Relaxed structures from a DFT study of Sr on Ti's site in TiO2 (P42/mnm)

They can include metastable forms and reference structures, such as a clean host or a free molecule. Learned potentials proposed many of the starting structures, and made any amorphous part.

A periodic cell (O52SrTi25), relaxed in r2SCAN with forces of up to 0.21 eV/Å left:
78
Lattice="9.1927 0 -2.9531 0 4.5963 -8.8593 4.5963 9.1927 0" pbc="T T T"
Ti 6.562 6.925 -10.397
Ti 11.451 11.43 -10.42
O 10.124 8.263 -10.345
O 8.237 9.994 -10.305
O 10.078 12.845 -10.332
O 8.319 6.263 -9.683
O 7.961 7.484 -8.96
Ti 4.551 4.592 -8.88
O 1.639 6.034 -8.863
O 5.911 6.013 -8.853
O 3.275 7.836 -8.864
Ti 9.283 9.281 -8.864
O 10.589 10.582 -8.853
O 7.76 12.401 -8.858
O 12.369 12.487 -8.925
Ti 4.564 9.235 -8.818
O 5.937 10.661 -8.849
Ti 9.319 4.564 -8.635
O 8.231 9.971 -7.458
O 12.913 10.135 -7.482
Ti 11.59 11.544 -7.458
O 5.494 3.706 -7.437
O 3.733 5.482 -7.361
Ti 2.364 6.884 -7.392
O 5.573 8.31 -7.438
O 10.11 8.275 -7.391
O 3.702 10.082 -7.359
Ti 6.787 11.583 -7.362
O 8.286 5.471 -7.281
Ti 6.832 6.794 -7.268
O 0.925 3.679 -7.157
O 7.728 3.268 -5.96
Ti 9.192 9.21 -5.973
O 10.487 10.649 -6.008
O 3.254 3.141 -5.903
Ti 4.59 4.48 -5.946
O 10.581 5.949 -5.939
O 1.486 5.97 -5.887
O 5.991 5.951 -5.882
O 3.251 7.802 -5.898
O 7.782 7.758 -5.918
Ti 4.663 9.198 -5.887
O 6.047 10.556 -5.881
Ti 9.214 4.633 -5.784
O 12.766 10.206 -4.842
Ti 6.841 2.324 -4.564
O 3.703 5.495 -4.468
Ti 2.346 6.948 -4.458
O 5.526 8.272 -4.468
O 10.086 8.258 -4.491
Ti 2.377 2.2 -4.388
O 10.079 3.634 -4.407
O 5.479 3.692 -4.412
O 8.27 5.461 -4.386
Ti 11.435 6.842 -4.45
Ti 6.903 6.891 -4.392
O 8.337 10.063 -4.421
O 0.919 3.655 -4.344
O 6.127 1.241 -2.978
O 1.465 1.377 -2.957
O 7.775 3.082 -2.983
O 3.236 3.207 -2.975
Ti 4.518 4.69 -3.008
O 10.514 5.923 -2.959
O 5.981 6.001 -2.966
O 12.281 7.613 -2.981
O 3.211 7.747 -2.962
O 7.826 7.747 -2.954
Ti 9.2 9.073 -2.973
Ti 9.101 4.493 -2.871
Ti 4.601 9.165 -2.948
Sr 8.806 0.389 -2.767
O 3.778 0.912 -1.55
O 5.509 8.295 -1.58
Ti 2.339 2.316 -1.469
O 5.507 3.787 -1.484
O 3.667 5.476 -1.494
Ti 6.764 6.966 -1.441

A periodic cell (O128SrTi63), relaxed in r2SCAN:
192
Lattice="-9.1927 -9.1927 0 9.1927 -9.1927 0 0 -9.1927 11.8124" pbc="T T T"
Ti -0.045 -13.847 0.005
O 1.402 -12.4 0.002
O -1.376 -10.605 0.01
O -6.032 -10.53 0.014
Ti 0.005 -9.189 0.034
O -3.185 -7.787 0.009
O 1.41 -7.787 0.002
O -7.588 -7.719 0.006
O -1.383 -5.989 0.006
O 3.196 -5.961 0.003
Ti -4.576 -4.601 0.013
O 1.357 -3.131 0.013
Sr -0.409 -17.963 0.17
Ti -2.626 -16.018 1.42
Ti 2.312 -11.496 1.439
O 3.728 -8.273 1.442
Ti 2.387 -16.08 1.469
O 0.942 -14.694 1.454
O -3.732 -14.599 1.465
O -0.923 -12.967 1.492
O 3.709 -12.872 1.488
O -5.529 -12.843 1.489
Ti -2.294 -11.502 1.474
Ti 6.889 -11.524 1.45
Ti -7 -11.364 1.499
O -3.676 -10.097 1.468
O 0.922 -10.094 1.474
O 5.492 -10.1 1.476
O -5.431 -8.276 1.497
O -0.892 -8.292 1.478
Ti -2.283 -6.877 1.486
Ti 2.303 -6.884 1.47
O -3.671 -5.484 1.492
O 0.92 -5.475 1.469
O -0.9 -3.708 1.497
O -8.28 -10.065 1.71
O -0.864 -16.704 2.138
O -1.218 -15.49 2.864
Ti 0.148 -13.744 2.938
O -3.219 -12.371 2.942
O 1.413 -12.392 2.942
O -1.368 -10.62 2.942
O 3.195 -10.586 2.943
O 7.788 -10.487 2.92
Ti 4.565 -9.207 2.95
O 1.413 -7.787 2.937
O 3.215 -5.98 2.949
O -3.273 -16.954 2.961
O 1.498 -16.997 2.993
O 3.244 -15.153 2.985
Ti 4.623 -13.755 2.966
Ti -4.659 -13.724 2.953
O -7.77 -12.393 2.99
O 6.016 -12.378 2.993
O -5.957 -10.589 2.993
Ti -4.57 -9.213 2.959
Ti 0.012 -9.195 2.964
O -3.176 -7.787 2.951
O -1.377 -5.986 2.951
Ti 0.027 -4.578 2.959
Ti 0.12 -18.4 3.181
O 3.739 -17.483 4.437
Ti 2.363 -16.071 4.436
O -3.637 -14.679 4.389
O 0.928 -14.698 4.426
O 5.512 -14.67 4.432
O -0.935 -12.994 4.359
O 3.7 -12.865 4.426
O 8.322 -12.848 4.419
Ti -6.835 -11.532 4.446
Ti -2.286 -11.511 4.422
Ti 6.934 -11.432 4.408
O -3.657 -10.092 4.436
O 0.925 -10.09 4.398
O 5.507 -10.069 4.426
O -0.896 -8.29 4.402
O 3.685 -8.306 4.433
Ti -2.286 -6.878 4.401
Ti 2.302 -6.89 4.433
O 0.909 -5.49 4.433
O 0.937 -19.281 4.537
Ti -2.387 -16.176 4.548
O -5.479 -12.894 4.458
Ti 2.326 -11.475 4.455
O -0.913 -17.497 4.567
Ti 0.017 -22.95 5.905
O -1.38 -19.769 5.93
O -3.217 -17.002 5.949
O 1.42 -16.979 5.92
O 5.987 -16.96 5.882
O -5.958 -15.189 5.883
O -1.41 -15.211 5.901
O 3.222 -15.175 5.928
O 7.794 -15.151 5.881
Ti -4.537 -13.833 5.926
Ti -0.004 -13.806 5.891
Ti 4.625 -13.764 5.907
O -7.769 -12.385 5.917
O -3.186 -12.404 5.888
O 1.381 -12.392 5.879
O 6.01 -12.358 5.89
O -5.961 -10.595 5.914
O -1.365 -10.628 5.873
O 3.201 -10.599 5.903
Ti -4.567 -9.183 5.905
Ti 0.013 -9.194 5.896
Ti 4.563 -9.225 5.913
O 1.413 -7.783 5.891
Ti 0.002 -18.345 6.035
Ti 6.919 -16.083 7.317
O 0.913 -10.09 7.316
O -0.918 -8.269 7.277
O -0.874 -22.051 7.37
Ti -2.288 -20.682 7.37
Ti 2.357 -20.665 7.382
O -3.691 -19.287 7.378
O 0.925 -19.287 7.435
O -5.481 -17.484 7.375
O -0.886 -17.471 7.445
O 3.685 -17.504 7.368
Ti -6.888 -16.075 7.386
Ti 2.308 -16.085 7.381
O -8.292 -14.683 7.373
O -3.67 -14.698 7.386
O 0.899 -14.7 7.368
O 5.491 -14.645 7.362
O -5.472 -12.893 7.36
O -0.895 -12.914 7.364
O 3.689 -12.866 7.37
Ti -2.283 -11.492 7.378
Ti 2.272 -11.503 7.408
O -3.666 -10.075 7.38
Ti -2.264 -16.056 7.46
Ti -4.597 -18.395 8.85
Ti 4.613 -18.353 8.848
O -7.746 -16.976 8.833
O 5.901 -16.9 8.791
O -5.967 -15.164 8.826
O 7.727 -15.07 8.788
Ti 4.593 -13.769 8.838
O -3.202 -12.409 8.816
O 1.386 -12.382 8.85
O -1.388 -10.624 8.831
O 3.193 -10.572 8.837
Ti -0.001 -9.178 8.84
Ti 0.016 -22.965 8.856
O -3.187 -21.577 8.86
O 1.413 -21.593 8.854
O -1.387 -19.777 8.872
O 3.211 -19.786 8.869
Ti 0.03 -18.403 8.93
O -3.177 -16.988 8.867
O 1.415 -16.982 8.881
O -1.377 -15.191 8.877
O 3.206 -15.175 8.859
Ti -4.598 -13.777 8.873
Ti 0.027 -13.776 8.855
O 8.16 -17.321 9.91
Ti 6.855 -15.978 10.214
O 0.888 -10.059 10.225
O 0.887 -23.903 10.319
O -0.889 -22.086 10.345
O 3.703 -22.079 10.327
Ti -2.286 -20.68 10.331
Ti 2.288 -20.728 10.317
O -3.69 -19.289 10.342
O 5.51 -19.282 10.309
O -5.446 -17.467 10.321
Ti -6.863 -16.082 10.338
Ti 2.317 -16.075 10.338
O -3.675 -14.688 10.327
O 0.921 -14.669 10.343
O 5.447 -14.646 10.35
O -0.906 -12.922 10.316
O 3.664 -12.832 10.302
Ti -2.296 -11.516 10.323
O 0.92 -19.293 10.361
O -0.888 -17.487 10.361
O 3.722 -17.472 10.355
Ti -2.302 -16.091 10.369
Ti 2.181 -11.342 10.356
O -1.407 -24.442 11.791
O -3.209 -21.567 11.807
O 5.955 -21.611 11.806
O 3.212 -19.798 11.8
Ti -4.584 -18.388 11.806
Ti 4.577 -18.448 11.796
O 6.113 -17.086 11.795
O -5.935 -15.138 11.808
Ti 0.014 -13.775 11.811
Ti 4.465 -13.636 11.758
O -1.469 -10.763 11.796

A periodic cell (O52SrTi25), relaxed in HSE06 with forces of up to 0.15 eV/Å left:
78
Lattice="9.1927 0 -2.9531 0 4.5963 -8.8593 4.5963 9.1927 0" pbc="T T T"
Sr 8.83 4.974 -11.63
Ti 6.555 6.924 -10.397
Ti 11.445 11.424 -10.44
O 10.122 8.269 -10.341
O 8.259 9.982 -10.304
O 10.069 12.849 -10.333
O 8.297 6.257 -9.687
O 7.956 7.444 -8.976
Ti 4.551 4.593 -8.876
O 5.903 6.016 -8.851
O 1.634 6.072 -8.864
O 3.277 7.836 -8.866
Ti 9.296 9.294 -8.864
O 10.593 10.584 -8.853
O 5.946 10.666 -8.852
O 7.75 12.4 -8.862
O 12.366 12.473 -8.913
Ti 4.562 9.234 -8.817
Ti 9.336 4.556 -8.612
O 12.919 10.129 -7.486
Ti 11.604 11.556 -7.468
O 5.483 3.706 -7.433
O 3.725 5.473 -7.361
Ti 2.371 6.885 -7.393
O 5.564 8.317 -7.44
O 10.11 8.277 -7.389
O 8.258 9.962 -7.449
O 3.711 10.078 -7.369
Ti 6.774 11.595 -7.364
O 8.295 5.46 -7.276
Ti 6.825 6.79 -7.261
O 0.927 3.675 -7.142
O 7.723 3.251 -5.96
Ti 9.205 9.208 -5.981
O 10.503 10.644 -5.998
O 3.25 3.138 -5.904
Ti 4.58 4.465 -5.948
O 1.485 5.979 -5.885
O 5.997 5.962 -5.89
O 10.584 5.96 -5.931
O 7.771 7.744 -5.916
O 3.247 7.799 -5.897
Ti 4.672 9.204 -5.886
O 6.057 10.563 -5.883
Ti 9.213 4.653 -5.77
O 12.772 10.201 -4.843
Ti 6.843 2.324 -4.567
O 3.711 5.487 -4.459
Ti 11.432 6.844 -4.451
Ti 2.347 6.952 -4.466
O 5.519 8.28 -4.476
O 10.079 8.26 -4.481
Ti 2.391 2.179 -4.377
O 10.077 3.647 -4.411
O 5.474 3.699 -4.424
O 8.279 5.457 -4.383
Ti 6.903 6.902 -4.386
O 8.34 10.055 -4.425
O 0.918 3.672 -4.343
O 6.115 1.258 -2.973
O 1.47 1.391 -2.961
O 7.771 3.083 -2.991
O 3.239 3.196 -2.978
Ti 4.52 4.694 -3.009
O 10.525 5.924 -2.96
O 5.993 6.001 -2.969
O 12.26 7.617 -2.977
O 3.196 7.749 -2.969
O 7.821 7.747 -2.96
Ti 9.193 9.068 -2.964
Ti 9.094 4.476 -2.857
Ti 4.59 9.17 -2.95
O 5.507 8.292 -1.607
O 3.768 0.897 -1.545
Ti 2.331 2.328 -1.468
O 5.506 3.782 -1.481
O 3.679 5.48 -1.5
Ti 6.746 6.978 -1.439

A periodic cell (O52SrTi25), relaxed in DD-RSH-CAM with forces of up to 0.14 eV/Å left:
78
Lattice="9.1927 0 -2.9531 0 4.5963 -8.8593 4.5963 9.1927 0" pbc="T T T"
Sr 8.857 4.955 -11.644
Ti 6.564 6.928 -10.404
Ti 11.445 11.43 -10.436
O 10.122 8.274 -10.337
O 8.275 9.979 -10.299
O 10.062 12.851 -10.336
O 8.281 6.243 -9.695
O 7.951 7.428 -8.982
Ti 4.554 4.592 -8.876
O 5.898 6.02 -8.861
O 1.636 6.103 -8.861
O 3.281 7.846 -8.863
Ti 9.31 9.296 -8.866
O 10.598 10.589 -8.854
O 5.947 10.674 -8.852
O 7.737 12.404 -8.86
O 12.368 12.456 -8.9
Ti 4.567 9.235 -8.819
Ti 9.34 4.556 -8.607
O 12.922 10.127 -7.493
Ti 11.59 11.552 -7.455
O 5.478 3.709 -7.429
O 3.721 5.467 -7.363
Ti 2.383 6.899 -7.392
O 5.561 8.313 -7.437
O 10.114 8.282 -7.39
O 8.277 9.962 -7.447
O 3.714 10.083 -7.376
Ti 6.784 11.583 -7.356
O 8.296 5.457 -7.271
Ti 6.823 6.783 -7.272
O 0.938 3.667 -7.109
O 7.723 3.243 -5.957
Ti 9.205 9.202 -5.978
O 10.507 10.637 -5.99
O 3.25 3.14 -5.902
Ti 4.578 4.471 -5.941
O 1.485 5.984 -5.885
O 5.997 5.964 -5.897
O 10.581 5.962 -5.922
O 7.765 7.737 -5.922
O 3.243 7.797 -5.887
Ti 4.667 9.204 -5.897
O 6.057 10.563 -5.877
Ti 9.205 4.652 -5.777
O 12.771 10.201 -4.844
Ti 6.853 2.314 -4.565
O 3.713 5.485 -4.454
Ti 2.341 6.941 -4.457
O 5.515 8.283 -4.483
O 10.072 8.261 -4.473
Ti 2.395 2.183 -4.378
O 5.473 3.698 -4.433
O 10.074 3.656 -4.409
O 8.279 5.455 -4.381
Ti 11.43 6.843 -4.445
Ti 6.899 6.899 -4.398
O 8.333 10.048 -4.427
O 0.919 3.68 -4.336
O 6.095 1.275 -2.97
O 1.473 1.401 -2.958
O 7.764 3.09 -2.99
O 3.241 3.197 -2.977
Ti 4.534 4.681 -3.011
O 10.524 5.924 -2.954
O 5.992 6.003 -2.973
O 12.244 7.62 -2.976
O 3.19 7.747 -2.965
O 7.811 7.747 -2.968
Ti 9.183 9.071 -2.963
Ti 4.584 9.176 -2.965
Ti 9.102 4.486 -2.861
O 5.513 8.283 -1.64
O 3.759 0.888 -1.537
Ti 2.336 2.338 -1.468
O 5.5 3.775 -1.481
O 3.689 5.48 -1.504
Ti 6.751 6.978 -1.447

A periodic cell (O52SrTi25, charge -1, net moment 1 μB), relaxed in DD-RSH-CAM:
78
Lattice="9.1927 0 -2.9531 0 4.5963 -8.8593 4.5963 9.1927 0" pbc="T T T"
Ti 6.79 6.841 -10.376
Ti 11.489 11.472 -10.371
O 10.084 8.279 -10.308
O 8.287 10.039 -10.324
O 10.068 12.875 -10.322
O 8.198 5.751 -9.87
Ti 4.582 4.623 -8.874
O 1.651 6.143 -8.862
O 3.28 7.874 -8.852
Ti 4.615 9.198 -8.866
Ti 9.281 9.299 -8.861
O 10.586 10.595 -8.853
O 5.97 10.681 -8.859
O 7.733 12.428 -8.86
O 12.345 12.397 -8.888
O 5.899 6.04 -8.816
O 10.645 6.013 -8.847
O 7.765 7.826 -8.849
Ti 9.237 4.625 -8.749
O 12.91 10.113 -7.491
O 5.476 3.715 -7.419
O 3.712 5.486 -7.353
Ti 2.375 6.94 -7.384
O 5.549 8.327 -7.423
O 10.081 8.29 -7.393
O 8.283 10.043 -7.412
O 3.725 10.091 -7.385
Ti 11.524 11.536 -7.409
Ti 6.833 11.554 -7.356
O 8.278 5.503 -7.278
Ti 6.822 6.786 -7.277
O 0.956 3.64 -7.073
O 7.725 3.249 -5.959
O 10.514 10.637 -5.983
O 3.252 3.154 -5.89
Ti 4.548 4.505 -5.916
Ti 9.195 4.587 -5.85
O 5.991 5.986 -5.883
O 10.579 5.97 -5.937
O 3.233 7.805 -5.885
O 7.771 7.761 -5.903
Ti 4.645 9.229 -5.928
Ti 9.178 9.203 -5.946
O 6.06 10.563 -5.876
O 12.773 10.196 -4.858
Ti 6.881 2.28 -4.508
Ti 2.309 6.905 -4.453
O 5.512 8.284 -4.5
O 10.079 8.272 -4.471
Ti 2.311 2.256 -4.372
O 0.889 3.692 -4.355
O 5.492 3.702 -4.438
O 10.084 3.676 -4.421
O 8.284 5.448 -4.4
O 3.716 5.482 -4.438
Ti 11.417 6.796 -4.434
Ti 6.909 6.907 -4.405
O 8.327 10.064 -4.417
O 6.086 1.307 -2.975
O 7.803 3.076 -2.977
O 3.245 3.207 -2.981
Ti 4.614 4.638 -2.986
O 10.528 5.91 -2.96
O 6.03 5.971 -2.98
O 12.215 7.608 -2.976
O 7.846 7.746 -2.981
O 3.177 7.752 -2.972
Ti 4.54 9.125 -3.032
Ti 9.188 9.116 -2.98
Sr 9.051 0.177 -2.929
O 1.469 1.428 -2.949
Ti 9.142 4.553 -2.909
O 5.562 8.239 -1.757
O 3.755 0.9 -1.526
Ti 2.349 2.341 -1.483
O 5.527 3.728 -1.475
O 3.709 5.483 -1.51
Ti 6.82 6.959 -1.46
